{"formula": "Hf₄CN₃", "sg": "Pm3̄m", "case": "at p = 7.5 GPa", "xc": "PET-OMat-S (machine-learned potential)", "atomic volume [Å³/atom]": 12}
{"formula": "ordered NiGa₀.₅Al₁.₅", "sg": "Pmmm", "case": "at p = 3 GPa", "xc": "GGA-PBE", "atomic volume [Å³/atom]": 15}
{"formula": "SiGa", "sg": "F4̄3m", "xc": "GGA-PBE", "atomic volume [Å³/atom]": 23}
{"formula": "W₂TaN₃", "sg": "P6̄m2", "case": "under uniaxial strain of +1% in the [0001] direction", "xc": "GGA-PBEsol", "atomic volume [Å³/atom]": 10}
{"formula": "CdZn5S6", "sg": "P3m1", "case": "at 0.5 GPa", "xc": "Stillinger-Weber (force field)", "atomic volume [Å³/atom]": 20}
{"formula": "beta-trigermanium tetranitride", "case": "under uniaxial strain of -1.5% in the [11̄00] direction", "xc": "GGA-PBEsol", "atomic volume [Å³/atom]": 12}
{"formula": "Ta6NiZn", "sg": "Pm-3", "xc": "GGA-PBEsol", "atomic volume [Å³/atom]": 16}
{"formula": "InGaSe2", "sg": "R3m", "case": "+1.2% uniaxial strain along [11-20]", "xc": "DFT-LDA", "atomic volume [Å³/atom]": 26}
{"formula": "Ga5P2AsSb2", "sg": "Cm", "case": "-3% uniaxial strain along [001]", "xc": "SevenNet-0 (machine-learned potential)", "atomic volume [Å³/atom]": 24}
{"formula": "Mn₂V₃SbAs₃", "sg": "P2/m", "xc": "GGA-PBE", "atomic volume [Å³/atom]": 16}
{"formula": "Nb₂TaC₃", "sg": "Cm", "xc": "GGA-PBEsol", "atomic volume [Å³/atom]": 11}
{"formula": "AlGa₆As₇", "sg": "R3m", "case": "under uniaxial strain of -1.5% in the [11̄00] direction", "xc": "PET-OMAD-S (machine-learned potential)", "atomic volume [Å³/atom]": 23}
{"formula": "cubic trisilicon tetranitride", "xc": "PET-MAD-S 1.6 (machine-learned potential)", "atomic volume [Å³/atom]": 8, "experimental value": "Si3N4 (P63/m): volume 10.39 Å³/atom (200 K, diffraction)"}
{"formula": "ordered GaTe₀.₅Se₀.₅", "sg": "Fmmm", "case": "(001) biaxial strain, ε = +1%", "xc": "GGA-PBE", "atomic volume [Å³/atom]": 27}
{"formula": "alpha-GeSe", "sg": "Pnma", "case": "-1.5% uniaxial strain along [001]", "xc": "r2SCAN+rVV10", "atomic volume [Å³/atom]": 24, "experimental value": "unstrained GeSe (Pnma): volume 22.57 Å³/atom (diffraction)"}
{"formula": "beryllium monoxide (BeO)", "sg": "F4̄3m", "case": "(111) biaxial strain, ε = +1.6%", "xc": "GGA-PBE", "atomic volume [Å³/atom]": 7, "experimental value": "unstrained BeO (P63mc): volume 6.90 Å³/atom (diffraction)"}
{"formula": "HfMo3N4", "sg": "C2/m", "xc": "GGA-PBEsol", "atomic volume [Å³/atom]": 10}
{"formula": "indium monophosphide (InP)", "sg": "P6₃mc", "case": "at p = 10 GPa", "xc": "GFN1-xTB (tight binding)", "atomic volume [Å³/atom]": 24, "experimental value": "InP (F-43m) at ambient pressure: volume 25.41 Å³/atom (diffraction)"}
{"formula": "MnP-type NiSi", "sg": "Pnma", "case": "at 5 GPa", "xc": "PET-OMAD-S (machine-learned potential)", "atomic volume [Å³/atom]": 12, "experimental value": "NiSi (Pnma) at ambient pressure: volume 12.09 Å³/atom (diffraction)"}
{"formula": "B2 PdAl", "sg": "Pm-3m", "case": "at 5 GPa", "xc": "GGA-PBEsol", "atomic volume [Å³/atom]": 14}
{"formula": "AlInAsSb", "sg": "P3m1", "case": "under uniaxial strain of -2% in the [112̄0] direction", "xc": "DFT-LDA", "atomic volume [Å³/atom]": 28}
{"formula": "Co₄MoNb", "sg": "F4̄3m", "case": "(001) biaxial strain, ε = -1.2%", "xc": "SevenNet-0 (machine-learned potential)", "atomic volume [Å³/atom]": 12}
{"formula": "trilithium arsenide (Li₃As)", "sg": "Fm3̄m", "xc": "PET-OMat-S (machine-learned potential)", "atomic volume [Å³/atom]": 14, "experimental value": "Li3As (P63/mmc): volume 16.27 Å³/atom (diffraction)"}
{"formula": "Ga₃PNSb", "sg": "Imm2", "xc": "MACE-MPA-0 (machine-learned potential)", "remark": "doubtful: it relaxed to a cell whose proportions differ from the given one's by over 8%", "atomic volume [Å³/atom]": 20}
{"formula": "SnGeSi₂O₈", "sg": "Cmmm", "case": "(001) biaxial strain, ε = +0.8%", "xc": "rigid-ion Morse (force field)", "atomic volume [Å³/atom]": 10}
{"formula": "Ti2Co2GeSi", "sg": "P-6", "xc": "GGA-PBEsol", "atomic volume [Å³/atom]": 13}
{"formula": "MoZrN₂", "sg": "P6̄m2", "case": "(0001) biaxial strain, ε = +1%", "xc": "MACE-MPA-0 (machine-learned potential)", "atomic volume [Å³/atom]": 11}
{"formula": "Bi₈AuPd", "sg": "C222", "xc": "PET-OMat-S (machine-learned potential)", "atomic volume [Å³/atom]": 29}
{"formula": "CuBiH4", "sg": "Cmmm", "xc": "optB88-vdW", "atomic volume [Å³/atom]": 12}
{"formula": "α-pentatantalum trisilicide", "case": "(001) biaxial strain, ε = +1.6%", "xc": "r²SCAN", "atomic volume [Å³/atom]": 16, "experimental value": "unstrained Ta5Si3 (I4/mcm): volume 15.76 Å³/atom (diffraction)"}
{"formula": "BaSnO2S", "sg": "P4/mmm", "case": "at 8 GPa", "xc": "r²SCAN", "atomic volume [Å³/atom]": 17}
{"formula": "ordered SnSe₁.₂₅S₀.₇₅", "sg": "Cm", "case": "(010) biaxial strain, ε = -1%", "xc": "r²SCAN", "atomic volume [Å³/atom]": 25}